Calculated properties

Compound; Symmetry; System; Theory; Result; measured
super-Cmcm indium monoantimonide; -; +0.8% uniaxial strain along [001]; GGA-PBEsol; "a-axis lattice constant 6.021 angstrom; b 6.222 angstrom; c lattice constant 17.41 angstrom; mass density 7.227 g cm⁻³; average nearest-neighbour interatomic distance 2.991 angstrom; min. Sb–1NN distance 2.948 angstrom"; unstrained InSb (cubic, F-43m): density 5.74 g/cm³ (at the melting point)
Pb₄SSeTe₂; No. 12; +1.5% uniaxial strain along [100], other dimensions held; GFN1-xTB (tight binding); "E_strain 2.506 meV atom⁻¹; applied uniaxial stress (σ > 0 for tension) 1.960 GPa"; -
intermetallic TiWPtCu; No. 99; -; PET-OMat-S (machine-learned potential); ΔE_f -0.18 eV per atom; -
MnCoNi6; P4/mmm; +0.8% biaxial strain in the (001) plane; GGA-PBEsol; cell volume per atom 10.7 Å3/atom; -
indium monoarsenide; -; -0.75% uniaxial strain along [111]; SCAN; calculated energy gap 0.00 eV; unstrained InAs (zincblende, F-43m): band gap 0.35 eV (298 K, direct)
cubic perovskite barium zirconium oxide; -; -1.5% biaxial strain in the (001) plane; CHGNet 0.3.0+D3(BJ) (machine-learned potential); "E_strain 7.068 meV atom⁻¹; average of the two in-plane principal stresses (tension taken as positive) -5.124 GPa"; -
rutile SnO2; P42/mnm; at 4.5 GPa; RPBE+U; cell volume per atom 12.6 Å3/atom; SnO2 (P42/mnm) at ambient pressure: volume 11.92 Å³/atom (diffraction)
ordered ZnSe₀.₅Te₀.₅; No. 156; -1.5% biaxial strain in the (11-20) plane; Stillinger-Weber (force field); lowest zone-centre optic mode frequency (negative when imaginary) 75.77 1/cm; -
chalcopyrite copper indium ditelluride; -; -; PET-OMAD-S (machine-learned potential); cell volume per atom 29.7 Å3/atom; volume 29.33 Å³/atom (diffraction)
Li6MgF8; Fm-3m; +2% biaxial strain in the (110) plane; GLLB-SC; average electron effective mass 0.80 m_e; -
lithium calcium gallium phosphide LiCaGaP₂; No. 119; -; HSE06@PBE; calculated minimum direct band gap 1.605 eV; -
intermetallic Pt₃NiAl₄; No. 146; -; GGA-PBE; ΔE_f -0.94 eV per atom; -